[PET-OMAD-S (machine-learned potential)] NiSe (Fm-3m): cell volume per atom = 14.7 Å³ per atom; vs observed: NiSe (P63/mmc): volume = 15.55 Å³/atom (diffraction)
[PET-OMAD-S (machine-learned potential)] hexagonal Cs2Cd2Cl3Br3 (P-6m2), +3% biaxial strain parallel to (10-10): cell volume per atom = 33.3 Å³ per atom
[r2SCAN+SOC] cubic YIn3 (Pm-3m), external pressure of 10 GPa: cell volume per atom = 21.7 Å³ per atom; vs observed: YIn3 (Pm-3m) at ambient pressure: volume = 24.33 Å³/atom (diffraction)
[SevenNet-l3i5 (machine-learned potential)] wurtzite MgO (P63mc): cell volume per atom = 12.2 Å³ per atom; vs observed: MgO (Fm-3m): volume = 9.34 Å³/atom (diffraction)
[DFT-r2SCAN] monoclinic Sc3InN4 (C2/m), external pressure of 6 GPa: cell volume per atom = 11.5 Å³ per atom
[DFT-PBEsol] tetragonal Na2NiO2 (I4/mmm) (remark: not the ground state): cell volume per atom = 13.9 Å³ per atom; vs observed: Na2NiO2 (Cmc21): volume = 11.84 Å³/atom (diffraction)
[DFT (LDA)] vacancy-ordered double perovskite Cs2TeI6, under uniaxial strain of +1% in the [111] direction: cell volume per atom = 40.8 Å³ per atom
[r2SCAN+D3(BJ)-ATM] tetragonal Sr2HfNbO6 (P4/mmm), external pressure of 3 GPa: cell volume per atom = 13.3 Å³ per atom
[PET-OMat-S (machine-learned potential)] MgIn2TiN4 (P-6m2): cell volume per atom = 13.6 Å³ per atom
[SevenNet-l3i5+D3(BJ) (machine-learned potential)] rhombohedral Zn2HfSnO6 (R3), under uniaxial strain of +1% in the [11-20] direction: cell volume per atom = 11.6 Å³ per atom
[DFT (LDA)] hexagonal CdSnSe2 (P-6m2), external pressure of 3 GPa: cell volume per atom = 28.4 Å³ per atom
[DFT-PBE] tetragonal MgPb4SSe4 (I4mm): cell volume per atom = 28.1 Å³ per atom
[DFT-PBEsol] hexagonal Sc2YAlO6 (P-6m2): cell volume per atom = 12.1 Å³ per atom
[DFT (LDA)] rhombohedral Zn5S3Se2 (R3m), under uniaxial strain of +2.4% in the [1-100] direction: cell volume per atom = 20.0 Å³ per atom
[PET-OMat-S (machine-learned potential)] monoclinic Cu4SiCO6 (C2), external pressure of 2 GPa: cell volume per atom = 14.0 Å³ per atom
[DFT-r2SCAN] NaLiNb2O6 (R3): cell volume per atom = 11.4 Å³ per atom
[DFT-PBEsol] monoclinic ScIn3Ga2P6 (Cm): cell volume per atom = 23.6 Å³ per atom
[PET-OMat-S (machine-learned potential)] trigonal Al3PAsSb (P3m1): cell volume per atom = 24.7 Å³ per atom
[vdW-DF2] beta-SnS: cell volume per atom = 29.7 Å³ per atom; vs observed: SnS (Pnma): volume = 24.19 Å³/atom (diffraction)
[Tersoff (force field)] α-quartz SiO2 (P3_121), -2% biaxial strain parallel to (0001): cell volume per atom = 13.5 Å³ per atom; vs observed: unstrained SiO2 (P3221): volume = 12.56 Å³/atom (diffraction)
[DFT-PBE] hexagonal NaHgP (P6_3mc): cell volume per atom = 25.6 Å³ per atom
[SevenNet-l3i5 (machine-learned potential)] tetragonal Ni4AgCuSn2 (P4/mmm) (remark: doubtful: it relaxed to a cell whose proportions differ from the given one's by over 8%): cell volume per atom = 14.1 Å³ per atom
[DFT-PBEsol] SnMoO5 (Amm2), at 5 GPa: cell volume per atom = 13.5 Å³ per atom
[DFT-PBEsol] Cr2SeTe (Amm2), -2.25% biaxial strain in the (100) plane: cell volume per atom = 18.9 Å³ per atom